Simulation summary

1. AlB2, slab cut parallel to the (10-11) plane, ~10 Å thick, outermost Al replaced by Ti: HSE density of states within about 0.2 eV of the Fermi level 0.231 states/eV per atom
2. NbNi3 (R-3m), (0001) surface, 19.2 Å film: PET-OMat-S (machine-learned potential) surface energy 2.02 J/m²
3. monoclinic Mg2Pd2Ga3(001) (C2/m, No. 12), 6.2 Å thick layer: MS-PBEl work function 4.05 eV
4. CuInSnTe4 (I-4): HSE calculated band gap 1.16 eV
5. monoclinic IrCu(100) (C2/m, No. 12), 17.1 Å thick layer: HSE calculated band gap 0.00 eV
6. tetragonal Ti2FeCoSb2(110) (I-42d, No. 122), 4.1 Å thick layer: GGA-PBEsol surface energy 1.72 J/m²
7. rhombohedral CoCuO3 (R-3, No. 148), Fe(Co), 1 in every 8 substituted: r²SCAN+rVV10 (remark: doubtful: the cells may be in different spin or electronic states, so their differences needn't come from the stated change) net spin moment of the cell 17 μB
8. trigonal Cs2Y2S3Te (P3m1, No. 156): r²SCAN hole mass (harmonic mean over directions) 0.500 m_e
9. Ba3Hf2InO9 (P-3m1), Ca substituting for Ba (site 1 of 2), 1 in 6: SevenNet-0 (machine-learned potential) substitution energy 0.43 eV
10. hexagonal BaPd2Al3 (P6/mmm, No. 191): r²SCAN lattice constant a 5.788 Å, lattice constant c 4.149 Å
11. thortveitite-type In2Si2O7, Mn(In), 1 in every 6 substituted: LDA+U net spin moment of the cell 4 μB, largest spin moment on one atom 3.845 μB
12. tetragonal CrMnAl2(110) (P4mm, No. 99), 10.2 Å thick layer: vdW-DF work function 4.33 eV
13. ThCr2Si2-type LaCo2Si2, Si(Co) (q = 0), 25-atom supercell: rMS-RPBEl density of states within about 0.4 eV of the Fermi level 0.615 states/eV per atom
14. BaCaZn, slab cut parallel to the (100) plane, film thickness ~14 Å, plane indexed on the ordered lattice, Sr replacing the outermost Ca atoms: r²SCAN work function 2.69 eV
15. CoNi4 (I4/m), (110) surface, 11.6 Å film: r²SCAN calculated band gap 0.00 eV
16. tetragonal Mg2Ru2Sn(100) (P4/mbm, No. 127), 13.2 Å thick layer: HSE density of states within about 0.2 eV of the Fermi level 0.518 states/eV per atom
17. TiTaZnC, slab cut parallel to the (11-20) plane, film thickness ~9 Å, plane indexed on the ordered lattice, Hf replacing the outermost Ti atoms: r²SCAN work function 3.12 eV
18. CuNb2O6, slab cut parallel to the (100) plane, film thickness ~11 Å, plane indexed on the ordered lattice, Se replacing the outermost O atoms: HISS magnetic moment 0.03 μB per atom
19. In2GeSTe2 (I4mm), (110) surface, 8.9 Å film: SG4 (remark: doubtful: the cell's symmetry or starting geometry may have kept it from a lower structure) work function 4.23 eV
20. MnCoGe (P63/mmc): WC density of states within about 0.4 eV of the Fermi level 0.791 states/eV per atom, spin polarisation near the Fermi level -11.38 %, largest spin moment on one atom 2.414 μB; vs experiment: ordered moment 2.4 μB (hexagonal Ni2In-type, for Mn, NMR)
21. monoclinic OsTlOCl4 (C2/m, No. 12), 2D sheet, 1 monolayer: r²SCAN (remark: doubtful: it includes the strain energy of another functional's geometry) formation energy -0.91 eV per atom
22. orthorhombic Ag2GeS3 (Cmc21, No. 36): HSE lattice constant a 11.96 Å, lattice constant b 7.067 Å, lattice constant c 6.444 Å; vs experiment: a = 11.791, b = 7.079, c = 6.344 Å (diffraction, on the paper's own axes)
23. monoclinic Fe4Pd3Ni(010) (C2/m, No. 12), 4.1 Å thick layer: r²SCAN work function 4.34 eV
24. cubic Ba6Sr2Pd (Fm-3m, No. 225), V(Sr) (q = 0), relative to the pure elements, supercell of 36 atoms: PET-OMat-S+D3(BJ) (machine-learned potential) formation energy 0.73 eV